Task: estimate the PBE+D3 result for a free-standing 2D crystal of 4H-tin disulfide (number of layers: 4) (remark: doubtful).
Answer: conduction band minimum below the vacuum level 5.73 eV
Experiment gives SnS2 (P-3m1) an electron affinity of 4.2 eV.

Task: estimate the DFT-PBE result for a magnesium germanium phosphide(010) slab (space group Pna2_1) (12.2 Å thick film).
Answer: conduction band minimum below the vacuum level 4.07 eV

Q: What does HSEsol give for a thin (10-10)-oriented layer of indium antimonide (thickness ~12 Å, As replacing the outermost Sb atoms)?
A: The conduction band minimum below the vacuum level is 4.15 eV.

Task: estimate the DFT-r2SCAN result for a Pb4SnSe5(11-20) slab (space group R-3m) (8.7 Å thick film).
Answer: conduction band minimum below the vacuum level 3.59 eV

Task: estimate the DFT-PBEsol result for the (11-20) surface of NaBeAs (space group P63/mmc) (9.6 Å film).
Answer: conduction band minimum below the vacuum level 3.17 eV

Task: estimate the DFT-PBEsol result for a SrMgO2(001) slab (space group Pnma) (16.3 Å thick film).
Answer: conduction band minimum below the vacuum level 2.67 eV

Task: estimate the DFT (LDA) result for a free-standing 2D crystal of beta-gallium selenide (space group P6_3/mmc) (1 layer thick).
Answer: conduction band minimum below the vacuum level 3.91 eV
Experimentally, GaSe (phase not stated) has an electron affinity of 3.35 eV.

Task: estimate the HSE06@PBE result for a wurtzite zinc sulfide(10-10) slab (space group P6_3mc) (13.1 Å thick film).
Answer: conduction band minimum below the vacuum level 3.31 eV
As measured, ZnS (phase not stated) has an electron affinity of 3.9 eV (300 K).

Q: What does PBEsol+D3 give for a free-standing 2D crystal of As4P3Br3 (space group Cm) (number of layers: 2) (remark: doubtful)?
A: The conduction band minimum below the vacuum level is 4.36 eV.

Q: What does DFT-PBE give for the (001) surface of reidite (zirconium silicate) (space group I4_1/a) (5.3 Å thick film)?
A: The conduction band minimum below the vacuum level is 3.28 eV.

Q: What does WC give for a sheet of BiSbTeSe2 (remark: doubtful)?
A: The conduction band minimum below the vacuum level is 4.86 eV.

Task: estimate the DFT-PBE result for an ordered Mg0.2Zn0.8S(11-20) slab (space group R3m) (7.8 Å thick film).
Answer: conduction band minimum below the vacuum level 3.53 eV

Q: What does DFT-PBEsol give for a monoclinic gallium oxide(100) slab (6.0 Å thick film)?
A: The conduction band minimum below the vacuum level is 4.82 eV.
In the lab, it shows an electron affinity of 4 eV (single crystal, (100) face, photoemission spectroscopy).

Task: estimate the DFT-PBEsol result for the (100) surface of MgNb2O6 (space group P-421m) (4.8 Å film).
Answer: conduction band minimum below the vacuum level 4.11 eV

Q: What does DFT-PBE give for a PbSnSSe(11-20) slab (space group R3m) (6.4 Å thick film)?
A: The conduction band minimum below the vacuum level is 3.91 eV.

Task: estimate the PBEsol+D3 result for a free-standing 2D crystal of ordered GaTe0.5Se0.5 (space group R3m) (1 layer thick) (remark: doubtful).
Answer: conduction band minimum below the vacuum level 4.05 eV